First-principles data

At the HSE06 level, Y2La2ON3 in Pm shows a B0 of 150 GPa.

At the SevenNet-l3i5 (machine-learned potential) level, Sr2ThS4 in #65 shows a frequency of the lowest Γ-point optical mode (negative values denote imaginary frequencies) of 47.09 cm-1.

According to PBEsol, A15 Ti3Pt has an atomic volume of 15.5 Å3/atom. In the lab, it shows a volume of 15.91 Å³/atom (diffraction).

According to PBEsol, TaCo2Al in P4/mmm has a formation enthalpy of -0.41 eV per atom.

At the HSE06 level, BaSnZnSb2 in #36 (at 3 GPa) shows a calculated band gap Eg of 0.00 eV.

At the r2SCAN level, Ti3SnN2 in #194 shows an electron-phonon resistivity at 300 K of 62.7 uOhm cm.

According to PET-OMAD-S (machine-learned potential), ScNbV2P2 in #107 has a formation enthalpy of -1.05 eV per atom.

At the HSE06 level, Zr3C2 in #164 shows a frequency of the lowest Γ-point optical mode (negative values denote imaginary frequencies) of 122.1 cm-1.

At the LDA level, Ta2W2Nb in #107 shows a calculated band gap Eg of 0.00 eV.

At the LDA level, Zn2SiGeSe6 in R3 (remark: without LO-TO splitting) shows a highest Γ-point phonon frequency of 369 cm-1.

According to PBEsol, GaAl5N6 in #157 has a B0 of 199 GPa.

According to r2SCAN+D3(BJ), GaBr2I in #2 (at 2 GPa) has a frequency of the lowest Γ-point optical mode (negative values denote imaginary frequencies) of 39.72 cm-1.

According to PBEsol, ScTi2Zn6 in P6/mmm has a c33 of 135.8 GPa, a c44 of 61.73 GPa, a Poisson's ratio (Voigt–Reuss–Hill average) of 0.247, a vL (polycrystal) of 5.466 km/s, a polycrystalline transverse sound velocity of 3.168 km/s and a Debye temperature derived from elastic moduli of 422.6 K.

At the PBEsol level, Cs3F2Br in #164 (-4.5% biaxial strain in the (10-10) plane) shows an E_strain of 11.73 meV per atom and an avg. in-plane stress (+ = tension) of -1.348 GPa.

At the BEEF-vdW level, Hf4SnS6Se4 in #156 shows an electron effective mass m* of 0.57 m_e.

At the r2SCAN level, NaSr2AcTe2Se2 in P2/m (+2% uniaxial strain along [010]) shows a frequency of the lowest Γ-point optical mode (negative values denote imaginary frequencies) of 44.36 cm-1, a relative permittivity εr (electronic contribution, averaged over directions) of 5.250 and a direction-averaged n(0) of 2.291.

According to r2SCAN, GaBP2 in #160 (+1% biaxial strain in the (0001) plane) has an E_strain of 2.436 meV per atom and an avg. in-plane stress (+ = tension) of 2.475 GPa.

According to HSE06, LuCuO2 in #194 (-1.5% biaxial strain in the (10-10) plane, other dimensions held) has a calculated minimum direct band gap of 4.072 eV.

According to HSE06, CoAu5 in Cmmm (remark: not the ground state) has a magnetic moment of 0.34 μB/atom.

At the AM05 level, ordered Cs0.6Li0.4Cl in #44 shows a formation enthalpy of -2.03 eV per atom.

At the r2SCAN level, half-Heusler TiPtGe (-1.6% biaxial strain in the (001) plane) shows an atomic volume of 17.3 Å3/atom.

At the PBEsol level, Mg2LaZn4 in #139 shows a formation enthalpy of -0.22 eV per atom.

According to HSE06, Sc2GaAlN4 in #123 (-2.4% biaxial strain in the (001) plane) has a lattice parameter along the a axis of 2.994 angstrom, a lattice constant c of 8.872 angstrom, a mass per unit volume of 5.065 g cm⁻³, a mean distance to the closest neighbouring atom of 2.118 angstrom, a shortest bond length from N to its first coordination sphere of 2.117 angstrom and a longest N bond length in the first coordination shell of 2.294 angstrom.

At the optPBE-vdW level, Li2NbAsO6 in R-3 shows an atomic volume of 9.9 Å3/atom.